DFT results

monoclinic NiPtCo2O4 in P2/m was studied in PBE, where its lattice parameter along the a axis equals 4.888 Å, its unit-cell parameter b equals 2.835 Å, its lattice parameter c equals 6.066 Å, its crystal density equals 8.937 g/cm^3, its average nearest-neighbor distance equals 1.899 Å and its average distance between Ni and its 2 nearest neighbours equals 1.894 Å. A Ge_Sb center (site 2 of 5) in monoclinic ordered In0.2Al0.8Sb in Cm (1 of 15 replaced) was studied in r2SCAN, where its lattice parameter along the a axis equals 7.623 Å, its unit-cell parameter b equals 4.404 Å, its lattice parameter c equals 18.15 Å, its avg. dopant–NN distance (4 neighbors) equals 2.492 Å and its per-atom volume change ΔV/V_0 equals -1.544 %. Zn substituting for Ni (site 2 of 2) in Ru3IrNi2Al6 in P4mm (1 in 4) was studied in PBEsol, where its lattice parameter along the a axis equals 4.184 Å, its lattice parameter c equals 8.911 Å, its avg. dopant–NN distance (8 neighbors) equals 2.649 Å and its per-atom volume change ΔV/V_0 equals 1.550 %. tetragonal Ga4AlP2As3 in I-4m2 was studied in PBEsol, where its lattice parameter along the a axis equals 3.943 Å, its lattice parameter c equals 27.84 Å, its crystal density equals 4.547 g/cm^3, its average nearest-neighbor distance equals 2.402 Å and its closest atom–atom distance equals 2.378 Å. Within r2SCAN, tetragonal CoAgAl2 in P4/mmm is found to have a lattice parameter along the a axis of 2.875 Å and a lattice parameter c of 6.673 Å. Within PBE+D3(BJ), orthorhombic As in Cmce is found to have a lattice parameter along the a axis of 3.735 Å, a unit-cell parameter b of 10.82 Å and a lattice parameter c of 4.304 Å. Experiment gives it a = 3.65, b = 11, c = 4.47 Å (diffraction, on the paper's own axes). Within PBE, a Zn_In center (next to 4 As) in orthorhombic In2GaPAs2 in Imm2 (1 of 10 replaced) is found to have a lattice parameter along the a axis of 4.166 Å, a unit-cell parameter b of 4.185 Å, a lattice parameter c of 17.89 Å, an avg. dopant–NN distance (4 neighbors) of 2.476 Å and a per-atom volume change ΔV/V_0 of -2.229 %. orthorhombic MoPt2 in Immm was studied in PBEsol, where its lattice parameter along the a axis equals 2.745 Å, its unit-cell parameter b equals 3.932 Å, its lattice parameter c equals 8.262 Å, its crystal density equals 18.11 g/cm^3, its average nearest-neighbor distance equals 2.715 Å and its closest atom–atom distance equals 2.700 Å. Experimentally, MoPt2 (Immm) has a = 2.765, b = 3.938, c = 8.296 Å (diffraction, on the paper's own axes). Within PBEsol, monoclinic ordered Ta0.5Nb0.5 in P21/m is found to have a lattice parameter along the a axis of 2.835 Å, a unit-cell parameter b of 4.618 Å, a lattice parameter c of 5.451 Å, a crystal density of 12.95 g/cm^3, an average nearest-neighbor distance of 2.817 Å and a ∠(a, c) of the conventional cell of 100.1 degrees. monoclinic SiC in Cm was studied in r2SCAN, where its lattice parameter along the a axis equals 10.49 Å, its unit-cell parameter b equals 3.037 Å and its lattice parameter c equals 7.769 Å. Fe2O3 in R-3c was studied in PBEsol, where its lattice parameter along the a axis equals 4.712 Å, its lattice parameter c equals 13.21 Å, its crystal density equals 6.265 g/cm^3, its average nearest-neighbor distance equals 1.871 Å and its average distance between Fe and its 6 nearest neighbours equals 1.908 Å. In experiments on Fe2O3 (hematite, R-3c), the density is 5200 kg/m³, or 5.2 g/cm³ (293 K). Within PBE, rhombohedral Hf3Si3N8 in R3 is found to have a lattice parameter along the a axis of 9.270 Å and a lattice parameter c of 6.731 Å. Within PBE, an Al_Si center (site 3 of 4) in trigonal GeSi2C3 in P3m1 (dopant: Al, 25%) is found to have a lattice parameter along the a axis of 3.165 Å, a lattice parameter c of 15.82 Å, an avg. dopant–NN distance (4 neighbors) of 2.011 Å and a per-atom volume change ΔV/V_0 of 2.871 %. orthorhombic CrGeTe2 in Pnnm was studied in PBEsol, where its lattice parameter along the a axis equals 6.695 Å, its unit-cell parameter b equals 7.176 Å, its lattice parameter c equals 4.038 Å, its crystal density equals 6.502 g/cm^3, its average nearest-neighbor distance equals 2.835 Å and its closest atom–atom distance equals 2.823 Å. SrCo2Ge2 in I4/mmm was studied in PBEsol, where its lattice parameter along the a axis equals 3.983 Å, its lattice parameter c equals 10.71 Å, its crystal density equals 6.857 g/cm^3, its average nearest-neighbor distance equals 2.494 Å and its closest atom–atom distance equals 2.321 Å. In experiments on SrCo2Ge2 (I4/mmm), a = 4.08, c = 10.65 Å. Within PBE, O substituting for N (site 2 of 4) in Sn3N4 in P31c (1 in 16) is found to have a lattice parameter along the a axis of 9.241 Å, a lattice parameter c of 6.682 Å, an avg. dopant–NN distance (3 neighbors) of 2.129 Å and a per-atom volume change ΔV/V_0 of 1.347 %. Within PBE, a Ce_In center (site 3 of 3) in rhombohedral ordered In1.5Ga0.5O3 in R3 (dopant: Ce, 16.7%) is found to have a lattice parameter along the a axis of 5.524 Å, a lattice parameter c of 14.68 Å, an avg. dopant–NN distance (6 neighbors) of 2.341 Å and a per-atom volume change ΔV/V_0 of 4.225 %. Within PBE+D3(BJ), 6R-PbI2 in R-3m is found to have a lattice parameter along the a axis of 4.553 Å, a lattice parameter c of 21.16 Å, a crystal density of 6.046 g/cm^3, an average nearest-neighbor distance of 3.240 Å and a mean layer spacing of 7.052 Å. As measured, it has a = 4.557, c = 20.937 Å (diffraction). As measured, PbI2 (2H, P-3m1) has a density of 6.16 g/cm³. tetragonal Si3C in P-4m2 (at a (001) biaxial strain of +1.2%) was studied in PBEsol, where its lattice parameter along the a axis equals 3.454 Å and its lattice parameter c equals 4.961 Å. Within PBEsol, Mn substituting for Fe in AgFeO2 in R-3m (14.3% Mn) is found to have a lattice parameter along the a axis of 2.821 Å, a lattice parameter c of 18.89 Å, an avg. dopant–NN distance (6 neighbors) of 1.918 Å and a per-atom volume change ΔV/V_0 of 0.315 %. Ge substituting for Ga in InGaN2 in P-4m2 (under -2% of biaxial strain in the (001) plane, 1 in 8) was studied in PBE, where its lattice parameter along the a axis equals 3.312 Å, its lattice parameter c equals 4.967 Å, its avg. dopant–NN distance (4 neighbors) equals 1.916 Å and its per-atom volume change ΔV/V_0 equals 0.496 %. Within PBE, hexagonal LiPt in P-6m2 is found to have a lattice parameter along the a axis of 2.756 Å, a lattice parameter c of 4.239 Å, a crystal density of 12.03 g/cm^3, an average nearest-neighbor distance of 2.650 Å and a closest atom–atom distance of 2.650 Å. As measured, it has a = 2.728, c = 4.226 Å (diffraction). Within PBEsol, an As_Ge center in trigonal GeSi4C in P3m1 (at a (0001) biaxial strain of -2% (ordered structure's axes), site fraction 1/4) is found to have a lattice parameter along the a axis of 3.540 Å, a lattice parameter c of 9.128 Å, an avg. dopant–NN distance (4 neighbors) of 2.342 Å and a per-atom volume change ΔV/V_0 of -0.261 %. A Zn_Pt center in orthorhombic Ir3Pt in Cmmm (1 of 8 replaced) was studied in PBE, where its lattice parameter along the a axis equals 5.495 Å, its unit-cell parameter b equals 7.775 Å, its lattice parameter c equals 2.757 Å, its avg. dopant–NN distance (12 neighbors) equals 2.734 Å and its per-atom volume change ΔV/V_0 equals -0.353 %.